In experiments on InVO4 (Cmcm), a = 5.765, b = 8.542, c = 6.592 Å (diffraction, on the paper's own axes). CrVO4-type InVO4 was studied in PBE+U, where its lattice parameter a equals 5.832 Å, its lattice parameter b equals 8.730 Å and its c lattice constant equals 6.748 Å.
ordered Sn0.5Ge0.5Se0.5Te0.5 (space group Amm2) (biaxial ε_∥ = -2.25%, (001) plane) was studied in PBEsol, where its lattice parameter a equals 5.786 Å, its lattice parameter b equals 5.811 Å, its c lattice constant equals 17.89 Å, its mass density equals 6.589 g/cm^3, its mean nearest-neighbour (NN) spacing equals 2.799 Å and its d_min(Se–first shell) equals 2.652 Å.
Pr2Co7BP2 (space group P6/mmm) was studied in PBE, where its lattice parameter a equals 5.220 Å and its c lattice constant equals 13.57 Å.
SrMn2O4 (space group C2/c) (+0.5% uniaxial strain along [100]) was studied in PBE, where its lattice parameter a equals 8.540 Å, its lattice parameter b equals 9.840 Å, its c lattice constant equals 6.026 Å, its mass density equals 4.877 g/cm^3, its mean nearest-neighbour (NN) spacing equals 1.983 Å and its d_min(Mn–first shell) equals 1.884 Å.